DFT results

## ScSi (Pnma), Ga substituting for Si, 1 in 16
DFT (r2SCAN) results
unit cell dimension a: 7.407 Å
unit-cell parameter b: 3.678 Å
lattice parameter c: 5.350 Å
average distance from the dopant site to its 2 nearest neighbors: 2.451 Å
relative change in mean atomic volume: 0.626 %

## AlCo₂Si₂ (P-3m1, #164), point defect Ni_Co, on 1 of 18 sublattice sites
DFT (r2SCAN) results
unit cell dimension a: 3.897 Å
lattice parameter c: 4.582 Å
average distance from the dopant site to its 11 nearest neighbors: 2.474 Å
relative change in mean atomic volume: 0.164 %

## A-type Y2O3 (P-3m1)
hybrid DFT (HSE06) results
unit cell dimension a: 3.644 Å
lattice parameter c: 5.839 Å

## Ru₅Y₆Mg (C2/m, #12)
DFT (r2SCAN) results
unit cell dimension a: 8.462 Å
unit-cell parameter b: 14.53 Å
lattice parameter c: 4.877 Å

## Hf6MnZn5 (Immm)
DFT-PBEsol results
unit cell dimension a: 4.582 Å
unit-cell parameter b: 6.499 Å
lattice parameter c: 13.66 Å

## low-temperature orthorhombic lanthanum cuprate, point defect Mn_Cu, on 1 of 4 sublattice sites
DFT (r2SCAN) results
unit cell dimension a: 5.366 Å
unit-cell parameter b: 13.01 Å
lattice parameter c: 5.546 Å
average distance from the dopant site to its 4 nearest neighbors: 1.917 Å
relative change in mean atomic volume: 1.551 %

## cobalt phosphosulfide (Pmn2₁, #31)
DFT (r2SCAN) results
unit cell dimension a: 3.373 Å
unit-cell parameter b: 4.440 Å
lattice parameter c: 5.390 Å

## Ga2Al2AsSb3 (Cm)
DFT (r2SCAN) results
unit cell dimension a: 7.413 Å
unit-cell parameter b: 4.280 Å
lattice parameter c: 28.00 Å

## chalcopyrite silver indium selenide (I-42d, #122), point defect Ge_In, on 1 of 8 sublattice sites
DFT (r2SCAN) results
unit cell dimension a: 6.140 Å
lattice parameter c: 11.84 Å
average distance from the dopant site to its 4 nearest neighbors: 2.531 Å
relative change in mean atomic volume: -0.527 %

## Ni₆Pt₇Co (C2/m, #12)
DFT (r2SCAN) results
unit cell dimension a: 8.147 Å
unit-cell parameter b: 3.830 Å
lattice parameter c: 12.03 Å

## Ir₄ZrCaSi₄ (P4/mmm, #123)
DFT (r2SCAN) results
unit cell dimension a: 4.024 Å
lattice parameter c: 9.898 Å

## Al₂Mo₅Ti (P-4m2, #115)
DFT (r2SCAN) results
unit cell dimension a: 4.974 Å
lattice parameter c: 4.930 Å

## Sn₂TiZrS₈ (P2/m, #10), point defect As_S (next to 2 Sn and 1 Zr), on 1 of 16 sublattice sites
r2SCAN+D3(BJ) results
unit cell dimension a: 6.335 Å
unit-cell parameter b: 3.599 Å
lattice parameter c: 11.72 Å
average distance from the dopant site to its 3 nearest neighbors: 2.757 Å
relative change in mean atomic volume: 0.362 %

## Al₂IrO₆ (P4₂/mnm, #136)
DFT (r2SCAN) results
unit cell dimension a: 4.399 Å
lattice parameter c: 8.803 Å

## ReLi₂Br₆ (P-31m, #162)
r2SCAN+rVV10 results
remark: not the ground state
unit cell dimension a: 6.541 Å
lattice parameter c: 6.221 Å
theoretical density: 4.895 g/cm³
mean nearest-neighbour distance: 2.560 Å
mean interlayer d-spacing: 6.221 Å

## alpha-zinc phosphide, point defect As_P (site 2 of 3), on 1 of 16 sublattice sites
DFT (r2SCAN) results
unit cell dimension a: 8.052 Å
lattice parameter c: 11.35 Å
average distance from the dopant site to its 4 nearest neighbors: 2.410 Å
relative change in mean atomic volume: 0.624 %

## Pd₅Ge (C2/m, #12)
DFT (r2SCAN) results
unit cell dimension a: 5.533 Å
unit-cell parameter b: 7.726 Å
lattice parameter c: 8.468 Å

## Hf5Si3 (P63/mcm), Sc substituting for Hf (15-fold site), 3.33% Sc
DFT (r2SCAN) results
unit cell dimension a: 7.863 Å
lattice parameter c: 5.491 Å
average distance from the dopant site to its 15 nearest neighbors: 3.190 Å
relative change in mean atomic volume: 0.238 %

## Rh₇Ti (Fm-3m, #225), point defect Zr_Ti, on 1 of 4 sublattice sites
DFT (r2SCAN) results
unit cell dimension a: 7.645 Å
average distance from the dopant site to its 12 nearest neighbors: 2.752 Å
relative change in mean atomic volume: 1.082 %

## Hf3ZrN (Pm-3m)
DFT (r2SCAN) results
unit cell dimension a: 4.510 Å
theoretical density: 11.60 g/cm³
mean nearest-neighbour distance: 2.442 Å
average bond length from Zr to its 12 closest atoms: 3.189 Å

## SrAg2GeS3Se (P1)
DFT (r2SCAN) results
unit cell dimension a: 6.221 Å
unit-cell parameter b: 6.252 Å
lattice parameter c: 6.254 Å

## zinc blende cadmium telluride
DFT-PBEsol results
unit cell dimension a: 6.488 Å
lab value: a = 6.48 Å (β, cubic)

## GaIn₄P₅ (I-4, #82), point defect Al_In, x_Al = 6.25%
hybrid DFT (HSE06) results
unit cell dimension a: 9.150 Å
lattice parameter c: 5.793 Å
average distance from the dopant site to its 4 nearest neighbors: 2.398 Å
relative change in mean atomic volume: -1.151 %

## In6Al2P7Sb (R3m), Ru substituting for In (site 2 of 6), 1 in 18
DFT (r2SCAN) results
unit cell dimension a: 4.128 Å
lattice parameter c: 81.50 Å
average distance from the dopant site to its 4 nearest neighbors: 2.288 Å
relative change in mean atomic volume: -1.502 %

## C₃N (Cmmm, #65), point defect S_N, x_S = 6.25%
r2SCAN+D3(BJ) results
unit cell dimension a: 4.252 Å
unit-cell parameter b: 7.363 Å
lattice parameter c: 6.371 Å
average distance from the dopant atom to the nearest neighboring atom: 1.493 Å
relative change in mean atomic volume: -0.461 %

## NiMnSrAs₂ (I-4m2, #119), point defect Cr_Mn, on 1 of 5 sublattice sites
DFT (r2SCAN) results
unit cell dimension a: 4.012 Å
lattice parameter c: 12.30 Å
average distance from the dopant site to its 4 nearest neighbors: 2.412 Å
relative change in mean atomic volume: -0.061 %

## SbTe (P-3m1), Fe substituting for Sb (site 2 of 3), 1 in 24
r2SCAN+rVV10 results
unit cell dimension a: 4.274 Å
lattice parameter c: 24.13 Å
average distance from the dopant site to its 6 nearest neighbors: 2.861 Å
relative change in mean atomic volume: -1.712 %

## Cd₂LaCa (Fm-3m, #225)
DFT (r2SCAN) results
unit cell dimension a: 7.750 Å

## Heusler Ni₂MgSb, point defect Ge_Sb, on 1 of 8 sublattice sites
DFT (r2SCAN) results
unit cell dimension a: 6.080 Å
average distance from the dopant site to its 8 nearest neighbors: 2.511 Å
relative change in mean atomic volume: -1.494 %

## laurionite-type HPbOI
hybrid DFT (HSE06) results
unit cell dimension a: 7.922 Å
unit-cell parameter b: 4.239 Å
lattice parameter c: 10.66 Å
theoretical density: 6.517 g/cm³
mean nearest-neighbour distance: 1.836 Å
minimum atomic pair distance r_min: 0.965 Å
lab value: a = 7.824, b = 4.211, c = 10.472 Å (diffraction, on the paper's own axes), density = 6.827 g/cm³ (iodolaurionite, single crystal, 288 K, specific gravity)

## strontium aluminum niobate (I4/m, #87), point defect Cl_O (site 1 of 2), on 1 of 24 sublattice sites
DFT-PBEsol results
unit cell dimension a: 5.477 Å
lattice parameter c: 8.054 Å
average distance from the dopant site to its 2 nearest neighbors: 2.322 Å
relative change in mean atomic volume: 3.261 %

## alpha-titanium (P6₃/mmc, #194), point defect Ru_Ti, on 1 of 36 sublattice sites
DFT-PBEsol results
unit cell dimension a: 2.892 Å
lattice parameter c: 4.578 Å
average distance from the dopant site to its 12 nearest neighbors: 2.832 Å
relative change in mean atomic volume: -0.863 %